Calculated properties

Task: estimate the r2SCAN+rVV10 result for W3GeSi5 (Cm, No. 8).
Answer: DOS near E_F (about ±0.2 eV) 0.078 states/eV per atom

Q: What does RPBE give for PtAu (R-3m, No. 166)?
A: The DOS near E_F (about ±0.4 eV) is 0.654 states/eV per atom.

Task: estimate the DFT (PBE) result for HfWTi2O8 (P-4m2, No. 115).
Answer: mean atomic volume 12.6 Å³/atom

Q: What does PET-OMAD-S (machine-learned potential) give for Al2NP (P3m1, No. 156) (at 6 GPa)?
A: The mean atomic volume is 14.2 Å³/atom.

Q: What does DFT (PBE) give for Fe5Co2 (Fmmm, No. 69)?
A: The DOS near E_F (about ±0.2 eV) is 0.829 states/eV per atom, the spin polarization ratio near the Fermi energy is -13.57 % and the largest local spin magnetic moment μ_spin is 2.648 Bohr magnetons.

Q: What does SevenNet-0 (machine-learned potential) give for Pd6GeSi2 (P-6)?
A: The formation energy from the elements is -0.64 eV/atom.

Q: What does DFT (PBEsol) give for Cu2ScAlO4 (C2/m, No. 12) (+1% axial strain in the [010] direction)?
A: The electron effective mass is 0.64 m0.

Task: estimate the DFT-LDA result for ordered Ta0.2Nb0.8N (Amm2, No. 38) ((001) in-plane biaxial strain of -1.6%).
Answer: theoretical band gap 0.00 eV

Q: What does DFT (PBE) give for ordered Sc0.5Ga0.5N (P4/mmm, No. 123) (at 3 GPa)?
A: The lattice parameter a is 3.102 Å, the lattice constant c is 4.420 Å, the crystallographic density D_x is 5.570 g cm⁻³, the nearest-neighbor distance averaged over all atoms is 2.194 Å, the d_min(Ga–first shell) is 2.194 Å and the maximum first-shell Ga–neighbour separation r_max is 2.210 Å.

Q: What does PBE+D3(BJ) give for GaAlNP (P3m1, No. 156) ((0001) in-plane biaxial strain of +1.6%)?
A: The strain-induced change in total energy is 5.432 meV atom⁻¹ and the average in-plane stress (σ_xx + σ_yy)/2 (tensile > 0) is 3.549 GPa.

Q: What does PBE+D3(BJ) give for VW2NbS8 (Pmm2, No. 25) ((010) in-plane biaxial strain of +1.6%)?
A: The theoretical band gap is 0.00 eV.

Task: estimate the DFT (PBE) result for a nanosheet of TaMoS4.
Answer: WF 5.94 eV

Task: estimate the rSCAN result for barium monosilicide (BaSi) (Cmcm, No. 63) (remark: doubtful: it includes the strain energy of another functional's geometry).
Answer: formation energy from the elements -0.49 eV/atom
Experimentally, it has a formation enthalpy of -100.2 kJ/mol, or -0.5193 eV/atom (powder, Knudsen effusion vapour pressures).

Q: What does optB88-vdW give for Al6P5As (Cm, No. 8) (in the unit cell of Ga6P5As) (remark: doubtful)?
A: The electron effective mass is 0.34 m0.

Q: What does DFT (PBE) give for Ti2SiN4 (Cc, No. 9) (remark: doubtful: it relaxed to a cell whose proportions differ from the given one's by over 8%)?
A: The mean atomic volume is 11.8 Å³/atom.

Task: estimate the DFT (PBE) result for rosiaite-type lead metaantimonate (at 3 GPa).
Answer: lattice parameter a 5.356 Å, lattice constant c 5.343 Å, crystallographic density D_x 6.839 g cm⁻³, nearest-neighbor distance averaged over all atoms 2.076 Å, d_min(O–first shell) 2.017 Å and maximum first-shell O–neighbour separation r_max 2.017 Å
Experimentally, PbSb2O6 (PbSb2O6 type, P-31m) at ambient pressure has a = 5.3, c = 5.37 Å.

Q: What does DFT-LDA give for GaAlO3 (Cm, No. 8) (+2.4% shear deformation between [001] and [010])?
A: The hole conductivity effective mass (directional harmonic mean) is 3.267 m0.

Task: estimate the r2SCAN+D3(BJ)-ATM result for CuAlO2 (P3m1).
Answer: formation energy from the elements -1.81 eV/atom

Q: What does GW (G₀W₀@PBE) give for Sb2STe2 (R3m, No. 160)?
A: The theoretical band gap is 0.57 eV.

Task: estimate the MACE-MPA-0 (machine-learned potential) result for ordered NiGe0.25Si0.75 (R3, No. 146).
Answer: bulk elastic modulus 174 GPa

Q: What does r2SCAN+D3(BJ) give for LiO8 (C2/m)?
A: The DOS near E_F (about ±0.2 eV) is 0.350 states/eV per atom.

Task: estimate the DFT (PBEsol) result for YLuH6O6 (P-6).
Answer: formation energy from the elements -2.03 eV/atom

Q: What does r2SCAN+rVV10 give for ordered GaTe0.5Se0.5 (P63mc, No. 186) (+3% biaxial strain parallel to (0001), zero out-of-plane strain)?
A: The theoretical lowest direct bandgap is 0.664 eV.
As measured, GaTe0.5Se0.5 (alloy, monoclinic, C2/m) has a band gap of 1.8 eV (nanostructure, photoluminescence).

Task: estimate the DFT (PBEsol) result for InGa2AlSe6 (R3, No. 146) ((0001) in-plane biaxial strain of +1.6%).
Answer: lattice strain perpendicular to the (0001) planes -1.240 %

Task: estimate the PET-MAD-S 1.6 (machine-learned potential) result for silicon dioxide (SiO2) (C2/c, No. 15) (+0.8% axial strain in the [001] direction).
Answer: mean atomic volume 14.6 Å³/atom
As measured, unstrained SiO2 (C2/c) has a volume of 17.22 Å³/atom (diffraction).

Task: estimate the DFT (PBEsol) result for SnZrTi2O8 (Pmm2, No. 25) (at 6 GPa).
Answer: lattice parameter a 3.434 Å, cell length b 3.458 Å, lattice constant c 10.26 Å, crystallographic density D_x 5.910 g cm⁻³, nearest-neighbor distance averaged over all atoms 1.966 Å and d_min(Sn–first shell) 2.001 Å

Q: What does DFT (PBE) give for indium(I) iodide (InI) (Pm-3m, No. 221)?
A: The theoretical band gap is 0.98 eV.

Q: What does PW91 give for a nanosheet of tin(IV) selenide (SnSe2) (in-plane ε_xx = ε_yy = +3%)?
A: The theoretical band gap is 0.90 eV.

Task: estimate the DFT (PBEsol) result for Cs3LuCl3Br3 (R3m, No. 160) (at 1 GPa).
Answer: electron effective mass 0.39 m0

Task: estimate the DFT-LDA result for Al2AsN (P4/mmm, No. 123) (-4.5% axial strain in the [100] direction).
Answer: mean atomic volume 13.0 Å³/atom

Task: estimate the vdW-DF-cx result for NbMoS3 (P21/m, No. 11).
Answer: DOS near E_F (about ±0.2 eV) 0.363 states/eV per atom

Q: What does r2SCAN meta-GGA give for CdSnSiGeO7 (P1, No. 1) (+1.2% axial strain in the [010] direction) (remark: doubtful)?
A: The hole conductivity effective mass (directional harmonic mean) is 2.587 m0.